DFT results

Compound	Space group	Case	Functional	Remark	Result	expt.
MgZnGa3AlO8	R3m, rhombohedral	-	PBEsol+D3(BJ)	doubtful: it includes the strain energy of another functional's geometry	enthalpy of mixing ΔH_mix from the R-3m end members Zn2Ga3AlO8 and Mg2Ga3AlO8 -1.553 meV/atom	-
intermetallic Al2Ni (11-20)	P-3m1, trigonal	7.0 Å thick film	PBEsol	-	surface energy σ 1.58 J m⁻²	-
θ-Al2O3	C2/m	(001) surface, 11.0 Å film	PBE	-	E_vac − E_VBM 6.55 eV	-
KIn2Ga2	I4/mmm	-	PBEsol	-	lattice constant a 4.608 Å; unit-cell edge length c 11.65 Å; density 5.479 g/cm³; mean distance to the closest neighbouring atom 2.846 Å; shortest interatomic distance 2.536 Å	-
intermetallic YPtZn	I4mm, tetragonal	Cu-on-Zn substitution (Cu_Zn), Cu doping level: 11.1%	PBEsol	-	electronic density of states near the Fermi level (within about 0.4 eV) 0.396 states/eV per atom	-
Cd2SSe	P3m1	-	HSE06@PBE	-	computed width of the largest electronic gap close to EF 1.692 eV; computed gap between the highest occupied and lowest unoccupied levels 1.692 eV	-
indium aluminum gallium oxide (In2AlGaO6)	R3, rhombohedral	-	LDA	-	computed width of the largest electronic gap close to EF 1.763 eV; computed gap between the highest occupied and lowest unoccupied levels 1.763 eV	-
Li5Al4	P-3m1	-	PBE	-	minimum optical phonon frequency ω_min at the Γ point (imaginary modes negative) 114.3 cm-1	-
ZrAsBr	-	nanosheet	LDA	-	lattice constant a 3.736 Å; thickness between the outermost atoms 3.222 Å	-
Hf3ZrN4Cl4	Cm, monoclinic	nanosheet, 1L	PBE+D3(BJ)	-	formation energy per atom -1.95 eV atom⁻¹	-
iron germanide (Fe3Ge2)	P-6m2, hexagonal	(11-20) facet, 3.9 Å thick film	PBEsol	-	surface energy σ 1.68 J m⁻²	-
wurtzite MgO (11-20)	-	5.0 Å thick film	MACE-MPA-0+D3(BJ) (machine-learned potential)	-	surface energy σ 1.71 J m⁻²	MgO (Fm-3m): surface energy 1.2 J/m² (single crystal, solid-vapour)
K2ClBr	R-3m	(10-10) surface, 3.8 Å film	HSE06@PBE	-	E_vac − E_VBM 6.30 eV	-
ordered Rb0.4K0.6Cl (010)	C2/m, monoclinic	5.3 Å thick film	PBE0@PBE	-	computed min. direct gap 6.198 eV	-
ordered Mg0.5Zn0.5Se (11-20)	P3m1, trigonal	6.2 Å thick film	HSE06@PBE	-	computed bandgap energy 3.36 eV	-
SnSi6C7	R3m, rhombohedral	Ga-on-Si substitution (Ga_Si) (site 5 of 6), Ga doping level: 16.7%	r²SCAN	-	lattice constant a 3.157 Å; unit-cell edge length c 55.37 Å; mean dopant-site bond length (CN = 4) 2.017 Å; volume change per atom 2.513 %	-
hafnium titanium tin sulfide (Hf2TiSnS8)	Cm, monoclinic	-	vdW-DF-cx	doubtful: the gap is so narrow that the bands may be inverted	effective mass of electrons 0.50 m0	-
alpha-SnO	P4/nmm	sheet, 4 layers	PBE+D3(BJ)	-	computed bandgap energy 0.28 eV	SnO (P4/nmm): optical gap 4.2 eV (nanostructure, 1 layer, electron energy-loss onset)
intermetallic MgCuAl2 (010)	Cmcm, orthorhombic	4.6 Å thick film	PBE+D4	doubtful: it includes the strain energy of another functional's geometry	surface energy σ 1.26 J m⁻²	-
ordered Sb2S1.5Te1.5 (010)	C2/m, monoclinic	6.1 Å thick film	LDA	doubtful	electron work function 4.81 eV	-
2H-SnS2	P-3m1, trigonal	P-on-S substitution (P_S), +1.6% biaxial strain in the (0001) plane, 1/18 doping	r2SCAN+D3(BJ)	-	substitution energy 2.37 eV	-
cobalt nickel germanide (CoNiGe2)	Pmn21, orthorhombic	(100) facet, 5.1 Å thick film	SevenNet-0 (machine-learned potential)	-	surface energy σ 1.29 J m⁻²	-
strontium aluminum silicide (SrAl2Si2)	P-3m1, trigonal	neutral vacancy on the Al sublattice (V_Al), 30-atom host supercell, chemical potentials taken from the elemental phases	PBE	-	ΔEf 2.44 eV	-
intermetallic TcNi	P4/mmm, tetragonal	-	MACE-MPA-0 (machine-learned potential)	-	cell volume per atom 12.6 Å^3/atom	-